DFT results

MgPt4Zn3 in I4/mmm, -1.2% biaxial strain in the (100) plane by PBEsol → theoretical band-gap energy 0.0 eV
VSnTeS2Se in Cm, monoclinic, at the lattice parameters of NbSnTeS2Se by rVV10 → theoretical band-gap energy 0.0 eV
TiCoNiAl in P4222, tetragonal by HSE06 → theoretical band-gap energy 0.0 eV
RuCo2IrRh2Al6 in Pmm2, Pmm2 order with 50% unlike pairs by HSE06 → theoretical band-gap energy 0.0 eV
MgYCu2 in P63/mmc, at 20 GPa by PBEsol → theoretical band-gap energy 0.0 eV
LuNi4Ga2Al in R-3m, rhombohedral, (10-10) in-plane biaxial strain of +0.5% by HSE06 → theoretical band-gap energy 0.0 eV
rock-salt yttrium nitride in Fm-3m, cubic, (110) in-plane biaxial strain of +0.8% by QSGW → theoretical band-gap energy 1.4 eV; vs experimental value: unstrained YN (Fm-3m): band gap 1.5 eV
MnP-type palladium monogermanide, 2.5 GPa by optPBE-vdW → theoretical band-gap energy 0.0 eV
IrPdSi2 in Pmc21 by LAK → theoretical band-gap energy 0.0 eV
zirconium monosulfide in P63/mmc, hexagonal by GFN1-xTB (tight binding) (remark: doubtful: it relaxed to a cell whose proportions differ from the given one's by over 8%) → theoretical band-gap energy 0.0 eV; vs experimental value: ZrS (NaCl type, Fm-3m): band gap 0 eV (a metal, no gap)
VW2Se4Te2 in P3m1, trigonal by HSE06 (remark: doubtful) → theoretical band-gap energy 0.4 eV
palladium disulfide in Pnnm, orthorhombic, (100) in-plane biaxial strain of +3.6% by r2SCAN → theoretical band-gap energy 0.0 eV; vs experimental value: unstrained PdS2 (Pbca): band gap 0.7 eV
CN in Pnnm, orthorhombic by HSE06 → theoretical band-gap energy 5.2 eV
In3Al4AsBi6 in R3m, rhombohedral, +0.8% axial strain in the [0001] direction by HSE06 → theoretical band-gap energy 0.0 eV
Ir3Co4 in R3m, -1% uniaxial strain along [1-100] by HSE06 → theoretical band-gap energy 0.0 eV
C5FeTe5 in C2/c, monoclinic, at the lattice parameters of C5FeSe5 by HSE06 → theoretical band-gap energy 0.0 eV
AuSbTe2 in Cmmm, orthorhombic by HSE06 → theoretical band-gap energy 0.0 eV
MgZnMo2O8 in P2, monoclinic, shear strain of +1.5% between the [010] and [001] directions by HSE06@PBE → theoretical band-gap energy 4.2 eV
Ti2WAl3 in Cmmm, orthorhombic by LAK → theoretical band-gap energy 0.0 eV
CuPN2 in I-42d by QSGW → theoretical band-gap energy 3.9 eV
Au3Sn4 in C2/m, monoclinic by OFR2 → theoretical band-gap energy 0.0 eV
HfTiTa2Si8 in P2, monoclinic, shear strain of +6.75% between the [001] and [010] directions by LAK → theoretical band-gap energy 0.0 eV
silicon diselenide in C2/c, monoclinic by r2SCAN0 → theoretical band-gap energy 2.5 eV; vs experimental value: SiSe2 (phase not stated): band gap 2.4 eV
Pb5S2SeTe2 in I4mm, tetragonal, 1.5 GPa by HSE06 → theoretical band-gap energy 0.7 eV
Nb3AlN2 in P63/mmc, hexagonal, (0001) in-plane biaxial strain of -3% by HISS → theoretical band-gap energy 0.0 eV
Sn2Ge3O8 in C2/m, monoclinic, at the lattice parameters of Zn2Ge3O8 by DD-RSH-CAM → theoretical band-gap energy 3.0 eV
Mo3Co2NiSi3 in P3m1, trigonal, -2% axial strain in the [1-100] direction by HSE06 → theoretical band-gap energy 0.0 eV
La2ScAlO6 in C2/m, monoclinic by r2SCAN → theoretical band-gap energy 4.5 eV
K5CuAs2 in R-3m, rhombohedral by PBEsol → theoretical band-gap energy 0.7 eV
In3GaS4Te2 in Cm, monoclinic, 4.5 GPa by r2SCAN → theoretical band-gap energy 0.0 eV
Cd6Se4TeS in C222, orthorhombic by TASK → theoretical band-gap energy 1.9 eV
MgCu2GeTe4 in Pmm2 by HSE06 → theoretical band-gap energy 0.0 eV